DFT (LDA) gives the Co1 P1 Zr2 (010) surface [P21/m] (7.3 Å thick) a density of states within about 0.2 eV of the Fermi level of 0.909 states/eV per atom.
DFT-HSE06 predicts that luzonite AlGa3As4 (remark: doubtful: it includes the strain energy of another functional's geometry) has an energy of mixing from GaAs and AlAs in the F-43m structure of 2.029 meV/atom.
DFT-PBEsol predicts that a neutral bismuth vacancy defect in rhombohedral AgBiSe2 [R-3m] (28-site supercell) has a mean outward shift of the defect site's first shell of neighbours of 0.212 Å and a largest shift of a host atom of 0.256 Å.
HSE06@PBE gives the Al1 Ga2 P3 (100) surface [Imm2] (11.7 Å thick) an ionization energy of 5.9 eV.
DFT-PBE predicts that the C1 Hf3 N2 (110) surface [I4/mmm] (6.9 Å thick) has a density of states within about 0.2 eV of the Fermi level of 0.233 states/eV per atom.
r²SCAN+rVV10 gives In substituting for Mg (site 2 of 3) in MgSnO2 [Pm] (1 in 6) a computed gap between filled and empty levels of 0.316 eV.
r²SCAN+rVV10 gives zinc on the antimony site in Bi1 Sb1 Se1 Te2 [R3m] (1 out of 7) (remark: doubtful: it includes the strain energy of another functional's geometry) a substitution energy of 0.2 eV.
optB88-vdW gives an isolated sheet of In1 Se1 [R3m] (N = 2 layers) an electron affinity of 5.1 eV. As measured, In1 Se1 (layered, R3m) has an electron affinity of 4.45 eV (few layers).
DFT-PBEsol predicts that Fe1 Ni1 [Pm-3m] (remark: doubtful: the cell and its end members may not have kept one structure) has an energy of mixing from Fe and Ni in the Im-3m structure of 57.85 meV/atom.
GFN1-xTB (tight binding) gives Ge3 Si5 [C2/c] a computed widest gap near the Fermi level of 0.385 eV and a computed gap between filled and empty levels of 0.385 eV.
DFT-PBEsol predicts that the (110) surface of HfWCo [Fmmm] (8.5 Å film) has a surface energy of 2.8 J/m2.
DFT-PBE gives a neutral oxygen vacancy defect (site 5 of 6) in Hf3 O8 Zr1 [Amm2] (24-site supercell) a computed widest gap near the Fermi level of 2.785 eV and a computed gap between filled and empty levels of 1.289 eV.
DFT-PBEsol gives Y2AlGaO6 [R-3] a density of 5.863 g/cm³, a mean distance to the nearest neighbour of 1.963 Å, a lattice constant a of 5.346 Å, a lattice constant c of 12.72 Å, a mean distance from Al to its 6 nearest neighbours of 1.890 Å and a mean distance from Ga to its 6 nearest neighbours of 1.965 Å.
r²SCAN+D3(BJ) predicts that the Cl2 Cu1 Na1 (11-20) surface [P3m1] (8.1 Å thick) has an ionization energy of 4.5 eV.
DFT-r2SCAN predicts that the (10-10) surface of wurtzite InN [P63mc] (9.2 Å film) has an electron affinity of 4.8 eV. In the lab, InN (P63mc) shows an electron affinity of 5.8 eV.
PET-MAD-S 1.6 (machine-learned potential) gives C1 N2 Ti1 W2 [P-6m2] (remark: without LO-TO splitting) a top optical phonon of 637 cm-1.